First-principles data

We ran HISS on Ca2Au (Cmce) and found that its volume is 35.0 Å³/atom.
When Na6O2S (P-31m) is calculated with DFT (LDA), the formation energy is -1.28 eV/atom.
We ran DFT-PBEsol on ScMgAlO4 (R3m) and found that its formation energy is -3.16 eV/atom.
When LaLuO3 (lanthanum lutetium oxide) (Pmn21) is calculated with MACE-MPA-0+D3(BJ) (machine-learned potential), the volume is 13.7 Å³/atom.
We ran r²SCAN+rVV10 on SrIn2O4 (Pnma) and found that its computed smallest direct gap is 2.675 eV. Experimentally, it has a band gap of 3.6 eV (tunnel structure).
When V5Ni (Cmmm) is calculated with DFT-PBEsol, the volume is 12.4 Å³/atom.
When Sn2Ge3Si3 (Cm) is calculated with DFT-r2SCAN, the formation energy is 0.08 eV/atom.
We ran Stillinger-Weber (force field) on Cd5HgSe4Te2 (P3m1) and found that its volume is 29.7 Å³/atom.
We ran PET-MAD-S 1.6 (machine-learned potential) on W2ZnSe4 (Fd-3m) and found that its bulk modulus is 104 GPa.
When RbAu (P-6m2) is calculated with DFT (LDA), the volume is 35.9 Å³/atom. In experiments on RbAu (Pm-3m), the volume is 34.64 Å³/atom (diffraction).
We ran DFT-PBEsol on Ag2InGaSe4 (I-42m) and found that its lowest optical phonon at the zone centre (negative if imaginary) is 32.06 cm⁻¹.
When Rb2HfBr4I2 (C2/m) (-1.2% uniaxial strain along [010]) is calculated with SCAN, the computed smallest direct gap is 3.164 eV.
When Na6OS2 (P-3m1) is calculated with SevenNet-l3i5+D3(BJ) (machine-learned potential), the bulk modulus is 36 GPa.
We ran PBEsol+D3 on Cd2AsI (I-42d) (remark: doubtful) and found that its hole mass (harmonic mean over directions) is 0.199 m_e.
When GaGeTe (gallium germanium telluride) (C2/m) is calculated with rVV10 (remark: doubtful: it relaxed to a cell whose proportions differ from the given one's by over 8%), the volume is 29.2 Å³/atom.
When MgS (magnesium sulfide) (F-43m) is calculated with DFT-PBEsol, the volume is 22.5 Å³/atom. Experimentally, MgS (Fm-3m) has a volume of 17.61 Å³/atom (diffraction).